{"formula": "Cu-Ga-Al compound Cu₅GaAl₄", "sg": "P4/mmm", "xc": "LAK", "remark": "doubtful: it includes the strain energy of another functional's geometry", "formation energy from the elements [eV per atom]": -0.1}
{"formula": "nickel silicide (NiSi)", "sg": "Pmmm", "experiment": "NiSi (Pnma): volume = 12.09 Å³/atom (diffraction)", "xc": "SevenNet-l3i5 (machine-learned potential)", "mean atomic volume [Å³/atom]": 11}
{"formula": "yttrium niobium iridium antimonide (YNbIr₂Sb₂)", "sg": "Pmn2₁", "xc": "r2SCAN", "calculated smallest direct gap [eV]": 1.255}
{"formula": "chromium boride (Cr₂B)", "sg": "Fddd", "case": "+3.6% biaxial strain in the (001) plane", "experiment": "unstrained Cr2B (I4/mcm): volume = 9.67 Å³/atom (diffraction)", "xc": "HSE06", "mean atomic volume [Å³/atom]": 10}
{"formula": "SrCaCoMoO₆", "sg": "P4₂/m", "xc": "SevenNet-l3i5 (machine-learned potential)", "maximum zone-centre phonon frequency ω_max of the modelled cell [cm-1]": 774.8, "configurational energy (I4̄ ordering taken as zero) [meV/atom]": 5.457}
{"formula": "Ti-Ni-Pt compound TiNi₄Pt₅", "sg": "P4/mmm", "xc": "r2SCAN", "average DOS within approximately ±0.2 eV of the Fermi level [states/eV per atom]": 0.995, "spin polarization near EF [%]": -48.58, "maximum local spin moment [μB]": 0.922}
{"formula": "C₁₀H₁₄FeN₄O₁₂", "sg": "P1̄", "case": "at 2 GPa", "xc": "LDA", "maximum local spin moment [μB]": 3.587}
{"formula": "O", "sg": "Cmcm", "case": "started as Cmcm", "experiment": "O (solid): density = 1.568 g/cm³ (0 K)", "xc": "rVV10", "unit cell dimension c [angstrom]": 3.088, "mass density [g/cc]": 2.262, "mean NN distance [angstrom]": 1.226, "min. NN distance for O [angstrom]": 1.226}
{"formula": "NaTlAs", "sg": "C2/m", "xc": "TM", "calculated band gap [eV]": 0.0}
{"formula": "C₆Al₂Cl₁₀N₂S₄", "sg": "P1̄", "xc": "vdW-DF3-opt2", "calculated band gap [eV]": 0.8}
{"formula": "tungsten antimonide (WSb₂)", "sg": "Pa3̄", "xc": "PBEsol", "mean atomic volume [Å³/atom]": 24}
{"formula": "ScPd2Sb", "sg": "Fm-3m", "xc": "r2SCAN", "remark": "doubtful: the cell is unstable against strain in DFT", "elastic constant C11 [GPa]": 111.1, "elastic constant C12 [GPa]": 140.3, "elastic constant C44 [GPa]": 57.10}
{"formula": "Cr₄SbP₇", "sg": "P1", "case": "at 10 GPa", "xc": "mTASK", "average DOS within approximately ±0.4 eV of the Fermi level [states/eV per atom]": 0.287}
{"formula": "gold indium germanide (Au₆In₂Ge)", "sg": "C2/m", "xc": "HSE06", "formation energy from the elements [eV per atom]": -0.1}
{"formula": "Ta-V-Co compound Ta₅VCo₁₀", "sg": "Immm", "case": "+3% biaxial strain in the (001) plane, other dimensions held", "xc": "PBEsol", "magnetic moment per atom [μB per atom]": 0.1}
{"formula": "Pd2NiSn", "sg": "P4/mmm", "xc": "PET-OMat-S (machine-learned potential)", "mean atomic volume [Å³/atom]": 15}